{"formula": "HfSi5N8", "sg": "F-43m", "xc": "GLLB-SC", "m_e* [m₀]": 0.53}
{"formula": "tetradymite-type Sb2SeTe2", "sg": "R-3m", "xc": "PET-MAD-S 1.6+D3(BJ) (machine-learned potential)", "volume per atom [Å³/atom]": 31.0, "observed": "volume = 30.32 Å³/atom (302 K, diffraction)"}
{"formula": "GaSb", "sg": "Fm-3m", "xc": "SCAN", "DOS within ~0.2 eV of E_F [states/eV per atom]": 0.528, "⟨v_F⟩ [10⁵ m/s]": 12.15}
{"formula": "Nb2CSb MAX phase", "xc": "PET-OMat-S (machine-learned potential)", "volume per atom [Å³/atom]": 16.1}
{"formula": "MgB2O4 (magnesium metaborate)", "sg": "I4/m", "xc": "SevenNet-l3i5 (machine-learned potential)", "E_f [eV/atom]": -2.37}
{"formula": "U2Ru2Ga", "sg": "P4/mbm", "xc": "HSE06 hybrid DFT", "DOS within ~0.2 eV of E_F [states/eV per atom]": 0.967}
{"formula": "beta-tungsten disilicide", "case": "+1.6% uniaxial strain along [1-100], other dimensions held", "xc": "r2SCAN meta-GGA", "strain energy [meV per atom]": 4.616, "uniaxial stress (+ tensile, − compressive) [GPa]": 6.813}
{"formula": "NaLiCa2Cl6", "sg": "R3", "xc": "HSEsol", "calculated electronic band gap [eV]": 6.85}
{"formula": "Ga3Se2S", "sg": "P3m1", "case": "+1.5% biaxial strain in the (0001) plane", "xc": "DD-RSH-CAM", "calculated electronic band gap [eV]": 1.76}
{"formula": "Co7Al", "sg": "Fm-3m", "case": "+2.25% biaxial strain in the (001) plane, other dimensions held", "xc": "PBEsol+DMFT", "largest lasting magnetic moment of any d shell in the paramagnetic regime [μB]": 0.718, "largest equal-time local magnetic moment of any d shell [μB]": 1.644, "m*/m_band": 2.063}
{"formula": "Y6Sc2CN", "sg": "P4/mmm", "case": "on the lattice of Y6Ga2CN", "xc": "r2SCAN meta-GGA", "DOS within ~0.2 eV of E_F [states/eV per atom]": 1.241}
{"formula": "Cd2Pb2Se3Te", "sg": "P3m1", "case": "on the lattice of Cd2Hg2Se3Te", "xc": "PBE0", "lowest photon energy hν with α ≥ 10 μm⁻¹ [eV]": 2.914, "R at 589 nm [%]": 23.52, "refractive index n (λ = 589 nm)": 2.883, "absorption index k at 589 nm": 0.000, "refractive index n (λ = 193 nm)": 2.294, "absorption index k at 193 nm": 2.187}
{"formula": "Ruddlesden-Popper strontium orthostannate", "sg": "I4/mmm", "case": "-2% uniaxial strain along [110]", "xc": "rigid-ion Morse (force field)", "strain energy [meV per atom]": 3.172, "uniaxial stress (+ tensile, − compressive) [GPa]": -3.420}
{"formula": "Fe3Ni5", "sg": "P4/mmm", "case": "at 6 GPa", "xc": "PBEsol+DMFT", "calculated electronic band gap [eV]": 0.00}
{"formula": "CdO", "sg": "P3m1", "xc": "r2SCAN meta-GGA", "density [g/cm^3]": 6.455, "mean nearest-neighbour distance [Å]": 2.204, "unit-cell edge length a [Å]": 3.618, "lattice parameter c [Å]": 14.57, "average Cd-site bond length (4 nearest neighbors) [Å]": 2.206, "observed": "CdO (Fm-3m): density = 8.15 g/cm³ (293 K, crystalline)"}
{"formula": "SrPbHf2O6", "sg": "Imm2", "case": "+0.75% biaxial strain in the (100) plane", "xc": "r2SCAN meta-GGA", "volume per atom [Å³/atom]": 13.8}
{"formula": "Cs6AgAuO2", "sg": "P-6m2", "xc": "AM05", "calculated minimum direct band gap [eV]": 1.533}
{"formula": "PbTe (lead telluride)", "sg": "Pm-3m", "case": "at 1.5 GPa", "xc": "BEEF-vdW", "volume per atom [Å³/atom]": 31.8, "observed": "PbTe (Fm-3m) at ambient pressure: volume = 33.36 Å³/atom (120 K, diffraction)"}
{"formula": "Pb5S2Se2Te", "sg": "C2/m", "case": "-1.5% uniaxial strain along [010]", "xc": "HSE06 hybrid DFT", "calculated minimum direct band gap [eV]": 0.785, "strain energy [meV per atom]": 2.765, "uniaxial stress (+ tensile, − compressive) [GPa]": -2.027}
{"formula": "Ti2WHf3", "sg": "P4/mmm", "xc": "BEEF-vdW", "DOS within ~0.2 eV of E_F [states/eV per atom]": 1.932}
{"formula": "Sr4As2ClBr", "sg": "P-1", "case": "at 6 GPa", "xc": "PET-MAD-S 1.6 (machine-learned potential)", "volume per atom [Å³/atom]": 27.6}
{"formula": "RbK2Cu3P2", "sg": "R-3m", "case": "+2.25% uniaxial strain along [11-20]", "xc": "DFT (PBEsol)", "calculated electronic band gap [eV]": 1.15}
{"formula": "In6GaSb7", "sg": "R3", "xc": "PBEsol+D3(BJ)", "remark": "doubtful: it includes the strain energy of another functional's geometry", "E_f [eV/atom]": 0.01}
{"formula": "Ba6NiMn", "sg": "P-31c", "xc": "PBEsol+SOC", "remark": "not the ground state", "DOS within ~0.4 eV of E_F [states/eV per atom]": 1.291, "highest spin moment of any atom [μB]": 3.822, "maximum magnitude of the site-projected orbital moment [μB]": 0.018}
{"formula": "Ga2Ge2Te7", "sg": "C2/m", "case": "on the lattice of Sc2Ge2Te7", "xc": "r2SCAN meta-GGA", "DOS within ~0.4 eV of E_F [states/eV per atom]": 0.504}
{"formula": "PbTiGeO5", "sg": "C2/c", "case": "at 4 GPa", "xc": "HSE06 hybrid DFT", "calculated electronic band gap [eV]": 3.03}
{"formula": "ZrCu4Cd", "sg": "F-43m", "xc": "MACE-MPA-0 (machine-learned potential)", "arithmetic mean of the Voigt and Reuss shear moduli [GPa]": 52.25, "isotropic Young's modulus in the Voigt–Reuss–Hill (VRH) scheme [GPa]": 137.6, "c11 [GPa]": 180.0, "c12 [GPa]": 97.23, "c44 [GPa]": 61.08, "Hill-averaged Poisson ratio": 0.316}
{"formula": "Cu8InSn2", "sg": "C2/m", "xc": "r2SCAN meta-GGA", "DOS within ~0.4 eV of E_F [states/eV per atom]": 0.282}
{"formula": "LaMnGe", "sg": "Pmmn", "case": "spins 90° spiral", "xc": "DFT (PBEsol)", "DOS within ~0.4 eV of E_F [states/eV per atom]": 1.018, "highest spin moment of any atom [μB]": 2.542, "energy relative to the solution from a ferromagnetic initial guess [meV per Mn atom]": 3.741, "observed": "LaMnGe (P4/nmm): ordered moment = 3.58 μB (for Mn, 2 K, neutron powder diffraction)"}
{"formula": "WMoSSe2Te", "sg": "P3m1", "case": "+2% biaxial strain in the (0001) plane, other dimensions held", "xc": "PET-MAD-S 1.6+D3(BJ) (machine-learned potential)", "strain energy [meV per atom]": 10.42, "⟨σ_∥⟩ (tension positive) [GPa]": 3.848}
{"formula": "UAu2", "sg": "Cmmm", "case": "+3% biaxial strain in the (001) plane", "xc": "DFT-LDA", "net magnetic moment μ [Bohr magnetons per atom]": 0.00}
{"formula": "FeCo2Ge4", "sg": "C2/m", "case": "+2.4% biaxial strain in the (001) plane, other dimensions held", "xc": "BEEF-vdW", "net magnetic moment μ [Bohr magnetons per atom]": 0.13}